Computed values

rev-vdW-DF2 predicts that Al4S4TeSe [Cm] has an electron effective mass of 0.60 m₀.
HSE06 hybrid DFT predicts that In2CoGeO6 [R3] has a maximum spin magnetic moment on a single atom of 2.723 μB.
evGW0@r²SCAN predicts that GeAs2Te4 [R-3m] (remark: doubtful) has a computed VBM–CBM gap of 0.23 eV.
TPSS gives Mn2Cd2SSe3 [P1] (uniaxial ε_[001] = +2.4%, ε⊥ = 0) a harmonic average of the effective mass of holes over crystal directions of 0.628 m₀ and a maximum spin magnetic moment on a single atom of 4.329 μB.
rMS-RPBEl gives Zr5VC6 [C2/m] a DOS near EF (about ±0.4 eV) of 0.267 states/eV per atom.
r2SCAN meta-GGA predicts that LaCsOTe [R3m] has an E_f of -2.12 eV/atom.
rVV10 predicts that C5FeO5 [C2/c] (3 GPa) (remark: doubtful) has a harmonic average of the effective mass of holes over crystal directions of 5.161 m₀.
r2SCAN meta-GGA predicts that Ni3Pt2CoFe2 [Pmmm] (8 GPa) has an atomic volume of 11.9 Å3/atom.
LDA+SOC gives W2Al2O7 [C2/m] a DOS near EF (about ±0.4 eV) of 0.272 states/eV per atom.
MACE-MPA-0 (machine-learned potential) gives Ni4In2SnSb [Pm] a softest optical mode frequency at q = 0 (negative if unstable) of 75.87 cm^-1.
PET-OMAD-S (machine-learned potential) predicts that Ir5Ni [Cmmm] (biaxially strained by +1% in the (001) plane) has a total energy per atom referenced to zero strain of 4.767 meV atom⁻¹ and a ⟨σ∥⟩ (tension positive) of 5.569 GPa.
HSE06 hybrid DFT gives WV4C4N [R-3m] a DOS near EF (about ±0.2 eV) of 0.407 states/eV per atom.
SevenNet-l3i5 (machine-learned potential) predicts that Ca4SiGe3 [Cm] has an E_f of -0.63 eV/atom.
DFT (PBEsol) gives V3Si [I-42m] an atomic volume of 13.0 Å3/atom. Experiment gives V3Si (Pm-3n) a volume of 13.30 Å³/atom (diffraction).
MACE-MPA-0 (machine-learned potential) predicts that AlCoW2Nb4 [R-3m] has an atomic volume of 16.2 Å3/atom.
PET-OMAD-S (machine-learned potential) gives Si2GeSn [Pmm2] (biaxially strained by +3% in the (001) plane) an atomic volume of 24.6 Å3/atom.
HSE06 hybrid DFT predicts that NbHf3O8 [Cmmm] (+4.5% uniaxial deformation along [010]) has a DOS near EF (about ±0.4 eV) of 0.258 states/eV per atom.
MVS gives Sc4TiSe3 [Cmmm] (remark: not the ground state) a net magnetization of 0.54 μ_B/atom.
PET-MAD-S 1.6 (machine-learned potential) predicts that Y2SeO6 [I-42m] (-2% biaxial strain in the (110) plane) has an atomic volume of 13.2 Å3/atom.
mTASK gives PtMo2ReTe8 [P2/m] a DOS near EF (about ±0.4 eV) of 0.695 states/eV per atom.
r²SCAN+rVV10 predicts that Pd6Pt [C2/m] has a DOS near EF (about ±0.2 eV) of 1.965 states/eV per atom.
SevenNet-0 (machine-learned potential) gives AuRbCs4O2S [P4/mmm] an atomic volume of 37.1 Å3/atom.
DFT (PBEsol) predicts that SnS (tin(II) sulfide) [P-6m2] has a θD from elastic constants of 198.8 K. When SnS (phase not stated) is measured, the Debye temperature is 270 K (80 K).
DFT (PBEsol) predicts that MgCaS2 [Pmmn] has a transverse acoustic velocity vT in polycrystalline form of 2.588 km s⁻¹ and a θD from elastic constants of 314.6 K.
DFT-LDA predicts that VCu3S3Te [R3m] has an atomic volume of 19.3 Å3/atom.
DFT (PBEsol) gives Zn2Cd3Te5 [Cm] an electron effective mass of 0.06 m₀.
DFT (PBEsol) gives Be2KBO3F2 [R32] (initial space group R32) an atomic volume of 11.8 Å3/atom. In experiments on it, the volume is 11.78 Å³/atom (diffraction).
r2SCAN meta-GGA predicts that Y6CuAuAl4 [I4/mmm] has an elastic tensor component C33 of 88.33 GPa, an elastic tensor component C44 of 54.83 GPa, an isotropic Poisson ratio (VRH) of 0.289, a longitudinal wave speed cL in a polycrystal of 4.638 km s⁻¹, a transverse acoustic velocity vT in polycrystalline form of 2.525 km s⁻¹ and a θD from elastic constants of 294.4 K.
HSE06 hybrid DFT predicts that Pd2Sr2GeSi [P4mm] (remark: doubtful: it includes the strain energy of another functional's geometry) has an E_f of -0.69 eV/atom.
r²SCAN+D3(BJ)-ATM+SOC gives Pt2Pd3Si4 [P3m1] an atomic volume of 16.0 Å3/atom.
r2SCAN meta-GGA gives Sn6Ge5Si [P3m1] (biaxially strained by -2.4% in the (0001) plane) a computed VBM–CBM gap of 0.00 eV.
PET-MAD-S 1.6 (machine-learned potential) predicts that Ga2B2P3Sb [R3m] has an atomic volume of 17.4 Å3/atom.